Simulation summary

At the PET-OMAD-S (machine-learned potential) level, BeHgGe₂As₄ (Fmm2, orthorhombic) shows a volume of 22.1 Å³/atom.
According to rev-vdW-DF2, NbF₅ (P4/n, tetragonal) (3 GPa) has a volume of 12.4 Å³/atom. As measured, NbF5 (C2/m) at ambient pressure has a volume of 14.72 Å³/atom (diffraction).
According to HSE06+D3, C₁₀H₈N₂S₂ (P2₁/c, monoclinic) (2 GPa) has a volume of 9.7 Å³/atom. Measurements on C10H8N2S2 (P21/c) at ambient pressure find a volume of 10.94 Å³/atom (153 K, diffraction).
At the PET-OMat-S+D3(BJ) (machine-learned potential) level, Ba₃Sr₅Ti₈O₂₄ (P4/mmm, tetragonal) shows a volume of 12.3 Å³/atom.
At the GGA-PBEsol level, TaRuCoGa (P4/nmm, tetragonal) shows a volume of 13.5 Å³/atom.
According to GGA-PBEsol, Cd4Sn4PNAs6 (P1) has a volume of 25.7 Å³/atom.
At the SOGGA level, La₂Zn₅Al₃ (P4̄m2, tetragonal) (4.5 GPa) shows a volume of 18.3 Å³/atom.
According to r²SCAN, Ca2WSeO8 (P2/c) (+1.5% uniaxial strain along [100]) has a volume of 12.9 Å³/atom.
According to r²SCAN, Lu₃AlO₆ (Cmc2₁, orthorhombic) has a volume of 12.4 Å³/atom.
According to SevenNet-l3i5 (machine-learned potential), Ba2Cu2BiAs (P-6m2) (at 1 GPa) has a volume of 27.8 Å³/atom.
At the HSEsol level, Sc₂Rh₄ZnSn (R3̄m, rhombohedral) shows a volume of 15.1 Å³/atom.
At the PET-OMat-S (machine-learned potential) level, Zr₂WTi₂C₅ (R3m, rhombohedral) (uniaxial [0001] strain of +2%) shows a volume of 11.5 Å³/atom.
At the r²SCAN level, AlGaTa2O8 (Cm) shows a volume of 12.2 Å³/atom.
According to r²SCAN, Zr₃PtNiMnAl₃ (P6̄, hexagonal) has a volume of 16.5 Å³/atom.
At the GGA-PBEsol level, In₅N₃Sb₂ (R3m, rhombohedral) shows a volume of 20.8 Å³/atom.
According to HSE06, Y₂Ga₄ScAlN₈ (Amm2, orthorhombic) (uniaxial [001] strain of -2%) has a volume of 13.0 Å³/atom.